When SrZn2F6 (C2/m) (-1.2% biaxial strain in the (001) plane) is calculated with DFT (PBEsol) (remark: without LO-TO splitting), the highest Γ-point phonon frequency is 458 cm-1.

When ScAuS2 (P3m1) is calculated with DFT (PBEsol) (remark: without LO-TO splitting), the highest Γ-point phonon frequency is 371 cm-1.

When K2MgSiS4 (I-42m) is calculated with DFT (PBEsol) (remark: without LO-TO splitting), the highest Γ-point phonon frequency is 504 cm-1.

We ran rigid-ion Morse (force field) on Ruddlesden-Popper Ba2SnO4 (I4/mmm) (+1.5% shear strain between [001] and [100]) (remark: without LO-TO splitting) and found that its highest Γ-point phonon frequency is 681 cm-1.

When PbGe2F6 (C2/m) is calculated with r2SCAN meta-GGA (remark: without LO-TO splitting), the highest Γ-point phonon frequency is 538 cm-1.

We ran rVV10 on HfSn2Se5Te (Cm) (remark: without LO-TO splitting) and found that its highest Γ-point phonon frequency is 204 cm-1.

We ran PET-OMAD-S (machine-learned potential) on SrCaO2 (P4/mmm) (remark: without LO-TO splitting) and found that its highest Γ-point phonon frequency is 367 cm-1.

When alpha-GeTe (R3m) (+1% uniaxial strain along [1-100]) is calculated with DFT (PBEsol) (remark: without LO-TO splitting), the highest Γ-point phonon frequency is 119 cm-1. Experimentally, unstrained GeTe (rhombohedral, R3m) has a highest zone-centre phonon of 122 cm⁻¹ (A1 mode, Raman).

We ran HSE06 hybrid DFT on Ba3OS2 (P-3m1) (+2.4% uniaxial strain along [1-100]) (remark: without LO-TO splitting) and found that its highest Γ-point phonon frequency is 302 cm-1.

When Ag3VTe4 (P-43m) (ε_biax = -2% in the (110) plane) is calculated with PET-OMat-S (machine-learned potential) (remark: without LO-TO splitting), the highest Γ-point phonon frequency is 256 cm-1.

When silicon phosphide (R-3m) is calculated with rev-vdW-DF2 (remark: without LO-TO splitting), the highest Γ-point phonon frequency is 543 cm-1. Experiment gives SiP (Cmc21) a highest zone-centre phonon of 554 cm⁻¹ (polarised Raman).

When scandium monogermanide (Cmcm) (applied [001]–[100] shear of +4.5%) is calculated with r2SCAN meta-GGA (remark: without LO-TO splitting), the highest Γ-point phonon frequency is 288 cm-1.